DFT results

optPBE-vdW predicts that an InNiBi(110) slab in F-43m, #216 (4.5-Å-thick slab) has an E_vac − E_F of 4.2 eV.
HSE12s gives a KAuSe(010) slab in Cmcm, #63 (12.2-Å-thick slab) a theoretical E_g (direct) of 2.787 eV.
rev-vdW-DF2 gives a BaAsF(010) slab in C2/m, #12 (8.9-Å-thick slab) a theoretical E_g (direct) of 0.329 eV.
DFT (r2SCAN) gives the (110) surface of Fe2Co in I4/mmm (4.0 Å film) a magnetic moment per atom of 2.6 μB/atom.
HSE03 predicts that a (110) film of TiRhAs (~8 Å thick, indexed on the ordered crystal's axes, outermost As replaced by P) has a theoretical E_g (direct) of 0.395 eV.
r²SCAN+D3(BJ) predicts that aragonite CaCO3 in Pnma has an atomic volume of 11 A^3/atom. In experiments on it, the volume is 11.35 Å³/atom (diffraction).
DFT (LDA) gives FeAsO4 in C2, #5 a highest spin magnetic moment among all atomic sites of 3.991 μ_B. As measured, FeAsO4 (P21/c) has an ordered moment of 4.01 μB (for Fe, 4.2 K, time-of-flight neutron powder diffraction).
DFT (r2SCAN) gives a ThIrBi(110) slab in F-43m, #216 (4.8-Å-thick slab) a VBM depth below vacuum of 3.4 eV.